Compound, Space group, System, Method, Remark, Result, observed
SbGaSe2Te, R3m, -, PBE+D4, -, N(E_F) 0.139 states/eV per atom, -
(001)-oriented Hf₂ZrC₃ surface, "Immm, #71", film thickness 9.9 Å, PET-MAD-S 1.6 (machine-learned potential), -, E_surf 3.8 J/m², -
BaCu, P63/mmc, "(10-10) surface, 11.7 Å film", DFT (LDA), -, work function φ 1.8 eV, BaCu (P63/mmc): work function 2.5 eV
BeSnAs2, R3m, "(11-20) surface, 4.0 Å film", MACE-MPA-0+D3(BJ) (machine-learned potential), -, E_surf 0.8 J/m², -
(001)-oriented Ni₃Ga₄ surface, "C2/m, #12", film thickness 9.3 Å, DFT (PBE), -, work function φ 4.4 eV, -
MgZn2O3, Cm, "Cu substituting for Mg (site 1 of 2), 1 in 6", DFT (PBEsol), -, substitution energy E_sub 5.1 eV, -
(100)-oriented monoclinic InGaO₃ surface, "C2/m, #12", film thickness 12.7 Å, PET-OMAD-S (machine-learned potential), -, E_surf 0.5 J/m², -
AlCu, -, "(100)-cut slab, approximately 9 Å thick, with Ti on the outermost Al sites", DFT (r2SCAN), -, DOS within ~0.2 eV of E_F 0.420 states/eV per atom, -
(112̄0)-oriented In₂Au₃Sb₅ surface, "R3m, #160", film thickness 6.7 Å, DFT (PBEsol), -, E_surf 0.3 J/m², -
CuAl₃, "C2/m, #12", "Sn_Al defect (next to 9 Al and 3 Cu), substituted fraction x = 1/27", DFT (PBEsol), -, DOS within ~0.4 eV of E_F 0.351 states/eV per atom, -
ordered W₀.₅Mo₀.₅, "P2₁/m, #11", -, DFT (LDA), -, calculated energy band gap 0.0 eV, -
(101)-oriented InTe surface, "I4/mcm, #140", film thickness 10.8 Å, DFT (PBEsol), -, work function φ 4.3 eV, -
Mg₂BeZn₂S₅, "R3m, #160", "Sb_S defect (next to 1 Be and 3 Zn), substituted fraction x = 1/20", DFT (PBEsol), -, a 3.802 angstrom; cell parameter along the c axis 47.53 angstrom; avg. dopant–NN distance (4 neighbors) 2.481 angstrom; lattice volume change on a per-atom basis 2.022 %, -
Cu₂WP₂Cl₂, -, "Ta_W defect in a sheet, substituted fraction x = 1/4", r²SCAN+rVV10, -, net spin magnetization integrated over the cell 1 μB; maximum local spin moment 0.159 μB, -
(100)-oriented LiFeAs surface, "P4/nmm, #129", film thickness 5.7 Å, DFT (PBE), -, spin polarization near the Fermi level -18.92 %; maximum local spin moment 1.822 μB, -
Pb₄SSeTe₂, "R3m, #160", -, DFT (LDA), -, VRH shear modulus G 30.76 GPa; aggregate Young's modulus Y (VRH) 77.66 GPa; single-crystal elastic constant C11 94.30 GPa; single-crystal elastic constant C12 27.55 GPa, -
PbSnSe₂, "R3̄m, #166", "Ga_Sn defect, substituted fraction x = 1/7", DFT (PBE), -, calculated energy separation between the highest filled and lowest empty states 0.000 eV, -
(010)-oriented TiO₂ surface, "Pnma, #62", film thickness 3.8 Å, Buckingham (force field), doubtful, E_surf 0.8 J/m², "TiO2 (rutile, P42/mnm): mean surface energy 2.2 J/m² (anhydrous surface)"
rock-salt PbSe, "Fm3̄m, #225", -, DFT (PBEsol), -, highest Gamma-point phonon wavenumber of the calculated cell 90.89 cm⁻¹, -
(100)-oriented beta-Ga₂O₃ surface, "C2/m, #12", film thickness 11.9 Å, PET-OMat-S (machine-learned potential), -, E_surf 0.4 J/m², -
TiSe, Pnma, "(001) surface, 6.2 Å film", DFT (r2SCAN), -, DOS within ~0.2 eV of E_F 0.774 states/eV per atom, -
(001)-oriented orthorhombic PtSi surface, "Pnma, #62", film thickness 8.9 Å, DFT (PBEsol), -, work function φ 4.9 eV, PtSi (Pnma): work function 4.97 eV
beta-Ge₃N₄, "P6₃/m, #176", "neutral V_Ge defect, 28 atoms/cell", DFT (PBEsol), -, net spin magnetization integrated over the cell 4 μB; maximum local spin moment 0.733 μB, -
(101)-oriented FeO surface, "P4₂/mmc, #131", film thickness 9.7 Å, DFT (PBEsol), not the ground state, net spin moment 1.3 μB per atom, -